Compound & Space group & Case & Functional & Remark & Highest Γ-point phonon frequency [cm-1] & observed \\
\hline
Hg2SnGeP4 & I-4 & - & r2SCAN & without LO-TO splitting & 363 & - \\
HgZnGe2Bi4 & I-4 & - & r2SCAN & without LO-TO splitting & 186 & - \\
Pb3PtLa & I4mm & - & PET-OMAD-S (machine-learned potential) & without LO-TO splitting & 156 & - \\
In3CuSb2Te2 & P-4m2 & uniaxial [100] strain of -3% & r2SCAN & without LO-TO splitting & 188 & - \\
PbThRb2SeS3 & Pm & - & PBEsol & without LO-TO splitting & 272 & - \\
CuCo3NbTa & R3m & +3% isotropic strain within the (0001) plane & HSE12s & without LO-TO splitting & 403 & - \\
VNIBr3 & P-1 & - & rVV10 & without LO-TO splitting & 1010 & - \\
GaCdPdBa & R3m & uniaxial [0001] strain of -2% & HSE06 & without LO-TO splitting & 158 & - \\
SnIn2MgN4 & I-42m & - & PBEsol & without LO-TO splitting & 612 & - \\
stannite-type SnHgCu2Se4 & - & - & N12 & without LO-TO splitting & 226 & - \\
Mo & Fddd & - & PBEsol & without LO-TO splitting & 233 & - \\
SnZn2SiAs4 & I-42m & - & r2SCAN & without LO-TO splitting & 407 & - \\
SnFeMnTa & F-43m & - & r2SCAN & without LO-TO splitting & 292 & - \\
BiScO3 & Cc & +3% isotropic strain within the (001) plane & PET-OMAD-S (machine-learned potential) & without LO-TO splitting & 628 & - \\
V3NbTa2C3 & P3m1 & - & PET-OMat-S (machine-learned potential) & without LO-TO splitting & 624 & - \\
RuVP & F-43m & - & PET-MAD-S 1.6 (machine-learned potential) & without LO-TO splitting & 317 & - \\
Sn4Zn2S3Se3 & P3m1 & - & GAM & without LO-TO splitting & 274 & - \\
Ni3Ti2ZrSi3 & P3m1 & constrained to the ZrTi2Pt3Si3 lattice & HSE06 & without LO-TO splitting & 281 & - \\
Rb2AuCuSe2 & C2/m & - & rev-vdW-DF2 & without LO-TO splitting & 299 & - \\
Rb3TaSeTe3 & R3m & - & PBEsol & without LO-TO splitting & 280 & - \\
delafossite GaCuO2 & R-3m & - & r2SCAN & without LO-TO splitting & 727 & highest zone-centre phonon 729 cm⁻¹ (rhombohedral delafossite, Raman spectroscopy) \\
BiScCa2O6 & R-3 & - & PBEsol & without LO-TO splitting & 671 & - \\
MoTa8W3 & Immm & P = 4 GPa & EAM (force field) & without LO-TO splitting & 215 & - \\
KAsF4 & C2 & +0.75% isotropic strain within the (001) plane & r2SCAN & without LO-TO splitting & 619 & - \\